DFT (LDA) run on ordered WSe1.5Te0.5 (No. 156), P3m1 order with 15% unlike pairs (remark: doubtful: it includes the strain energy of another functional's geometry) finished: total energy minus that of the P3m1 configuration in which 6% of pairs are unlike = -0.083 meV/atom
GW (G0W0@PBE) run on AlN (F-43m) finished: calculated smallest valence-to-conduction band gap at the same k-point = 5.942 eV [observed: AlN (F-43m): smallest direct gap 5.93 eV (film, spectroscopic ellipsometry)]
GFN1-xTB (tight binding) run on ordered Ga0.25Al0.75As (No. 25) finished: bulk elastic modulus = 64 GPa
DFT-PBE run on InGa4As5 (Imm2), +2% biaxial strain in the (001) plane finished: longest In bond length in the first coordination shell = 2.681 angstrom, ε_zz (z normal to the (001) plane) = -1.812 %
DFT-PBEsol run on bcc sodium finished: C44 = 6.47 GPa, ν (Hill average) = 0.342 [observed: C44 4.3 GPa (bcc, single crystal), Poisson's ratio 0.32 (bcc, polycrystal, derived from measured elastic moduli)]
mBJ run on HgZn3S4 (P3m1) finished: average electron effective mass = 0.27 m_0
DFT-PBE run on Tl6VNbO8 (No. 38), +0.8% biaxial strain in the (001) plane finished: calculated band gap E_g = 1.93 eV
DFT-PBE run on BeLu2P2S (P-6m2) finished: hole effective mass (harmonic mean over directions) = 0.398 m_0
GFN1-xTB (tight binding) run on CuPt-ordered GaAlAs2 (R3m) finished: elastic-constant Debye temperature T_D = 298.1 K
DFT-PBE run on ordered In0.5Ga0.5N (No. 156), -0.5% uniaxial strain along [0001] finished: E(ε) − E(0) = 0.288 meV/atom, uniaxial tensile stress (negative in compression) = -1.213 GPa
DFT-PBEsol run on ordered Ge0.25Si0.75C (No. 8), +3% shear strain between [001] and [010] finished: average nearest-neighbor distance = 1.891 angstrom, shortest center-to-vertex distance in the Si coordination polyhedron = 1.873 angstrom, longest Si bond length in the first coordination shell = 1.923 angstrom
DFT-PBE run on Ta4NbN5 (Amm2), -3% biaxial strain in the (001) plane, other dimensions held finished: calculated band gap E_g = 0.00 eV
DFT-PBEsol run on murashkoite (iron monophosphide) (remark: doubtful) finished: density of states within about 0.2 eV of the Fermi energy = 0.260 states/eV per atom
PBE0@PBE run on RbNaO8I2 (No. 166) finished: calculated band gap E_g = 5.14 eV
DFT-PBE run on Pt4GeSi3 (Pm) finished: lattice parameter a = 5.712 angstrom, b-axis lattice constant = 3.649 angstrom, c-axis lattice parameter = 6.048 angstrom, density ρ = 12.35 g/cc, average nearest-neighbor distance = 2.447 angstrom, angle between the a and c axes of the conventional cell = 90.20 °
PBE+U run on InCu2VF7 (Imma) finished: lattice parameter a = 7.990 angstrom, b-axis lattice constant = 10.95 angstrom, c-axis lattice parameter = 7.196 angstrom
CHGNet 0.3.0 (machine-learned potential) run on yttrium oxide (No. 164), on the lattice of La2O3 finished: frequency of the lowest Γ-point optical mode (negative values denote imaginary frequencies) = -138.8 cm^-1
DFT-r2SCAN run on sodium ferrite (No. 12), +2.4% biaxial strain in the (100) plane, other dimensions held finished: net spin moment = 0.00 μB/atom [observed: unstrained NaFeO2 (R-3m): saturation moment per atom 1.25 μB (in a saturating field, pulsed-field magnetization to 25 T)]
MEAM (force field) run on MnCo4Ni3 (No. 115) finished: frequency of the lowest Γ-point optical mode (negative values denote imaginary frequencies) = 144.7 cm^-1
DFT-PBE run on zirconia (No. 137) (remark: doubtful: it includes the strain energy of another functional's geometry) finished: ΔE (vs. P21/c phase) = 34.41 meV/atom
SevenNet-l3i5 (machine-learned potential) run on ScZrVMn (No. 47) (remark: not the ground state) finished: Hill-averaged shear modulus G_H = 23.62 GPa, Hill-averaged Young's modulus = 66.02 GPa, ν (Hill average) = 0.398, isotropic aggregate V_P = 4.919 km s⁻¹, aggregate shear-wave velocity V_S = 2.029 km s⁻¹, elastic-constant Debye temperature T_D = 263.2 K
DFT-PBE run on filled skutterudite CaFe4Sb12 finished: net spin moment = 0.11 μB/atom
PW91 run on AuHO2, 2D slab (remark: doubtful) finished: electron affinity (EA) = 5.37 eV
SevenNet-0 (machine-learned potential) run on rock-salt ScSb (Fm-3m), +1% uniaxial strain along [001] (remark: without LO-TO splitting) finished: highest phonon wavenumber at q = 0 (without LO–TO splitting) = 137 cm^-1